Simulation summary

When KNa(NO3)2 (Pc, no. 7) is calculated with r2SCANh, the volume is 13.9 Å³ per atom.
We ran r2SCAN+U on Sr2NiReO6 (I4/m) and found that its formation energy is -2.41 eV per atom.
We ran r2SCAN on lithium cesium chromate (I-4, no. 82) and found that its formation energy is -2.09 eV per atom.
We ran a fit to the RPA's screening (on r2SCAN's bands) on LiSrN (P42/mmc) and found that its inverse range of the screening is 1.18 Å⁻¹.
When NaMo2O4 (C2/m, no. 12) is calculated with r2SCAN+rVV10, the magnetic moment is 0.00 μB per atom.
We ran r2SCAN+U on Cr2VF6 (C2, no. 5) and found that its magnetic moment is 0.56 μB per atom.
When BaCaCuMnO5 (P4/nmm) is calculated with r2SCAN, the theoretical least direct gap is 0.34 eV.
We ran r2SCAN on SrNi4P2 (P42/mnm, no. 136) and found that its formation energy is -0.58 eV per atom.
When LiBaSrPt3 (R3m, no. 160) is calculated with r2SCAN+rVV10, the magnetic moment is 0.00 μB per atom.
When MnFeScO4 (Imma, no. 74) is calculated with r2SCAN, the density is 4.54 g/cm³, the energy above competing phases is 20 meV/atom and the cohesive energy is 5.86 eV/atom.
We ran HSEsol on KYGeS4 (P21, no. 4) and found that its theoretical band gap is 3.43 eV. Experimentally, it has a band gap of 3.15 eV.
When Na2Mn3O7 (P-1, no. 2) is calculated with r2SCAN+rVV10, the magnetic moment is 0.00 μB per atom.
When EuAuSb (P63/mmc) is calculated with r2SCAN, the volume is 26.9 Å³ per atom. Measurements on it find a volume of 26.70 Å³/atom (diffraction).
We ran r2SCAN+rVV10 on lead bromoiodide (Pnma, no. 62) and found that its volume is 32.7 Å³ per atom.
When YRuO3 (Pnma, no. 62) is calculated with r2SCAN, the formation energy is -2.44 eV per atom.
When KPt4SbTe3 (C2/m, no. 12) is calculated with r2SCAN, the magnetic moment is 0.00 μB per atom.
We ran r2SCAN+U on PbMn2OF4 (Imm2) and found that its magnetic moment is 0.00 μB per atom.
When RbCuS (P63/mmc, no. 194) is calculated with r2SCAN+rVV10, the magnetic moment is 0.00 μB per atom.
We ran PBE on CrMn3P4 (Pm, no. 6) and found that its largest atomic moment is 1.60 μB, its magnetisation is 0.67 T, its size of the spin polarisation at Fermi level is 36 % and its lead of parallel spins over the best other order is 17 meV per magnetic atom.
We ran r2SCAN+D4 on NH4PCl4 (C2/m, no. 12) and found that its density is 1.56 g/cm³.
We ran r2SCAN on hexagonal LaBr3 (P63/m) and found that its formation energy is -2.31 eV per atom. As measured, it has a formation enthalpy of -218.7 kcal/mol.
When SrSiN2 (Fd-3m) is calculated with HSE06, the theoretical band gap is 1.28 eV. As measured, SrSiN2 (P21/c) has a band gap of 4.2 eV (powder, diffuse reflectance).
We ran HSEsol on La4BrCl5 (Cm, no. 8) and found that its magnetic moment is 0.00 μB per atom.
We ran PBE0 on BaThO3 (Imma) and found that its theoretical band gap is 5.85 eV.